First-principles data

When rhombohedral scandium bismuth aluminum oxide ScBiAl2O6 (R3) (+3% biaxial strain in the (0001) plane) is calculated with PBEsol, the theoretical minimum direct energy gap is 2.784 eV.
When cubic indium oxide (-3% biaxial strain in the (001) plane) is calculated with mBJ, the theoretical minimum direct energy gap is 3.149 eV. When unstrained In2O3 (cubic, Ia-3) is measured, the band gap is 2.8 eV (direct).
When cubic SrF2 (Fm-3m) is calculated with GW (G0W0@PBE), the theoretical minimum direct energy gap is 10.38 eV.
When cubic potassium hexafluorosilicate (Fm-3m) (+1.6% uniaxial strain along [001], other dimensions held) is calculated with HSE06@PBE, the theoretical minimum direct energy gap is 9.357 eV. Experiment gives unstrained K2SiF6 (Fm-3m) an optical gap of 9.6 eV (powder, 7.3 K, exciton peak in synchrotron VUV luminescence excitation spectrum).
When rock-salt lead selenide (started as R3m) is calculated with HSEsol, the theoretical minimum direct energy gap is 0.674 eV. Experimentally, it has a smallest direct gap of 0.29 eV (rocksalt, 300 K).
We ran GW (G0W0@PBE) on tetragonal barium titanate (P4mm) and found that its theoretical minimum direct energy gap is 3.724 eV. When BaTiO3 (P4mm) is measured, the smallest direct gap is 3.05 eV (tetragonal, single crystal, 298 K, from k^2 extrapolation, optical absorption edge).
We ran PBE0@PBE on trigonal magnesium cadmium zinc selenide Mg2CdZn3Se6 (P3m1) (+0.5% biaxial strain in the (11-20) plane) and found that its theoretical minimum direct energy gap is 2.742 eV.
When BaCaRe2H18 (P-3m1) (+3.6% uniaxial strain along [0001]) is calculated with HSE06, the theoretical minimum direct energy gap is 4.691 eV.